Computed values

L10 NiFe in P4/mmm, +1% axial strain in the [001] direction
functional: LDA
atomic volume: 10.4 Å^3/atom
measured: unstrained NiFe (P4/mmm): volume = 11.49 Å³/atom (diffraction)

LiBaLaHf$_3$O$_9$ in P3m1
functional: PBE
atomic volume: 14.4 Å^3/atom